Calculated properties

PdAuSn8 (C222), (010) slab, 17.4 Å film | DFT (PBE) | work function Φ: 4.10 eV
TiS2 (P-3m1), sheet, 2 layers | RPBE | work function Φ: 5.70 eV
CoCuAl2 (P4/mmm), (110) slab, 10.2 Å film | DFT (PBE) | work function Φ: 4.69 eV
Hf2ZrCN2 (P-3m1), (10-10) slab, 8.4 Å film | r2SCAN meta-GGA | work function Φ: 3.88 eV
TaGeSi (P3212), (0001) slab, 8.9 Å film | DFT (PBE) | work function Φ: 4.29 eV
GaSb (I-4m2), (100) slab, 16.6 Å film | PBE+D3(BJ)+SOC | work function Φ: 4.23 eV [observed: GaSb (F-43m): work function 4 eV (single crystal, (100) face, p-type)]
SrAl2Si2, (11-20) film, about 8 Å thick (on the ordered crystal's own axes), with Y for the outermost Sr | HSE03 (remark: doubtful: this k-mesh is coarse for a metal) | work function Φ: 3.74 eV
NbW2MoSi8 (Cmmm), (010) slab, 4.0 Å film | DFT (PBEsol) | work function Φ: 4.47 eV
HfLiGa (P-6m2), (11-20) slab, 4.4 Å film | DFT (PBEsol) | work function Φ: 3.29 eV
PtCo2Si6 (Immm), (001) slab, 17.3 Å film | vdW-DF-cx | work function Φ: 4.80 eV
InGaNSb (R3m), (11-20) surface, 5.8 Å film | DFT-LDA (remark: doubtful) | work function Φ: 4.80 eV
fcc Th, (110) slab, 5.3 Å film | DFT (PBEsol) | work function Φ: 3.20 eV [observed: Th (Fm-3m): work function 3.47 eV (mean of literature values)]
Ca2CuO2Cl2 (I4/mmm), (100) slab, 3.8 Å film | DFT (PBE) | work function Φ: 5.24 eV
TiSTe, phosphorus on the sulfur site in a sheet, under +3% of biaxial strain in its plane, 1 in 12 | DFT (PBEsol) (remark: doubtful) | work function Φ: 5.23 eV
NiB (Cmcm), (001) surface, 8.9 Å film | DFT (PBE) | work function Φ: 5.21 eV
Nb2W3Mo2 (C2/m), (100) slab, 9.9 Å film | DFT (PBE) | work function Φ: 3.37 eV
WTe2 (Pmn21), sheet, 1 layer | r2SCAN meta-GGA | work function Φ: 4.44 eV [observed: WTe2 (Pmn21): work function 4.9 eV ((001) face, laser ARPES)]
CdSnAs2 (R-3m), (11-20) slab, 6.0 Å film | DFT (PBEsol) | work function Φ: 4.52 eV
NbS2, neutral S vacancy in a sheet, 36-atom cell | DFT-LDA | work function Φ: 6.08 eV
rock-salt TiN (Fm-3m), (110) surface, 8.9 Å film | DFT-LDA | work function Φ: 3.47 eV [observed: TiN (Fm-3m): work function 4.6 eV]
FeSb (P63/mmc), (10-10) surface, 13.7 Å film | DFT (PBE) | work function Φ: 4.38 eV
α-MnS (Fm-3m), (001) surface, 15.3 Å film | DFT (PBE) (remark: not the ground state) | work function Φ: 4.06 eV
BaNi2As2 (C2/m), (001) slab, 11.9 Å film | DFT (PBE) | work function Φ: 4.12 eV
CdI2-type FeI2, sheet, 3 layers | rev-vdW-DF2 (remark: not the ground state) | work function Φ: 5.15 eV
ZrTiSi4 (Amm2), (010) slab, 9.0 Å film | revPBE | work function Φ: 4.24 eV
Y2Sc2Si3 (P-6m2), (11-20) slab, 9.4 Å film | DFT (PBEsol) | work function Φ: 3.75 eV
LuRu2Si2 (I4/mmm), (100) slab, 4.2 Å film | r2SCAN meta-GGA | work function Φ: 4.47 eV
iridarsenite (IrAs2) (P21/c), (010) surface, 12.2 Å film | DFT (PBEsol) | work function Φ: 4.95 eV
TiSi (Cmmm), (100) slab, 7.3 Å film | WC | work function Φ: 3.69 eV
ThCd2 (P6/mmm), (11-20) slab, 10.0 Å film | r2SCAN meta-GGA | work function Φ: 3.94 eV
SrPtSi (P213), (001) slab, 9.7 Å film | WC | work function Φ: 2.98 eV
Fe2CoNi (Cm), (010) slab, 6.3 Å film | DFT-LDA | work function Φ: 4.26 eV